Calculated properties

According to r²SCAN0, CO₂ (carbon dioxide) (P4₂/mnm, no. 136) (at 2 GPa) has a calculated band-gap energy of 9.51 eV.

According to HSE12s, Pd₂Pt₂Ba₂P₃ (I4̄m2, no. 119) (on the lattice of Ca2Pt2Pd2P3) has a calculated band-gap energy of 0.00 eV.

According to r2SCAN, SnCuLa₃Se₇ (P6₃, no. 173) has a volume of 26.7 A^3/atom.

At the rev-vdW-DF2 level, EuOI (europium(III) oxyiodide) (P4/nmm, no. 129) shows a DOS within ~0.2 eV of EF of 2.051 states/eV per atom, a spin polarisation in the vicinity of the Fermi level of 98.06 % and a largest local spin magnetic moment μ_spin of 6.124 Bohr magnetons.

According to r2SCAN, Pb₂FeTaO₆ (lead ferrotantalate) (P4/mmm, no. 123) (remark: not the ground state) has a ΔEf of -2.04 eV/atom.

According to PET-OMat-S+D3(BJ) (machine-learned potential), Li₂MgSiTe₄ (I4̄2m, no. 121) has a stiffness matrix element C44 of 14.76 GPa, a νH of 0.327, a polycrystalline P-wave velocity of 3.489 km/s, a polycrystalline shear wave velocity of 1.769 km/s and a Debye temperature from elastic constants of 192.2 K.

According to LDA, Au2CdSiTe4 (I-42m) (remark: doubtful: it includes the strain energy of another functional's geometry) has a ΔEf of -0.07 eV/atom.

According to r2SCAN, FeB-type manganese monoboride has a longest center-to-vertex distance in the B coordination polyhedron of 1.798 Å.

At the optB86b-vdW level, W4NiGaS8 (F-43m) (remark: doubtful: it includes the strain energy of another functional's geometry) shows a ΔEf of -0.72 eV/atom.

According to MACE-MPA-0 (machine-learned potential), ZnPbSSe (P6₃mc, no. 186) has a ΔEf of -0.53 eV/atom.

At the MACE-MPA-0 (machine-learned potential) level, Y₃Ba₇S₂ (Cmmm, no. 65) shows a volume of 46.9 A^3/atom.

According to MACE-MPA-0 (machine-learned potential), SiGeS4 (P1) has a polycrystalline shear wave velocity of 2.437 km/s and a Debye temperature from elastic constants of 277.2 K.

At the PBEsol level, Ga₂CuAu₄Mn (P4/mmm, no. 123) (remark: not the ground state) shows a ΔEf of -0.10 eV/atom.

According to LAK, HfSrP₂O₈ (P3̄m1, no. 164) has a volume of 13.9 A^3/atom.

At the r²SCAN+SOC level, M-diniobium pentoxide (+2% uniaxial strain along [110], other dimensions held) shows a ΔE vs. the undeformed cell of 5.241 meV atom⁻¹ and a uniaxial stress (+ tensile, − compressive) of 5.549 GPa.

According to HSE06+D3, C14H8Hg2I4S6 (P-1) (+2.25% biaxial strain in the (001) plane) has a lattice parameter a of 8.309 Å, a unit-cell edge length b of 8.537 Å, a lattice parameter c of 10.34 Å, a volumetric mass density of 3.208 g/cc, an average nearest-neighbour interatomic distance of 1.534 Å and a d_min(Hg–first shell) of 2.541 Å. In the lab, C14H8Hg2I4S6 (P-1) shows a = 7.863, b = 8.193, c = 10.465 Å (single crystal, 100 K, single-crystal X-ray diffraction, on the paper's own axes).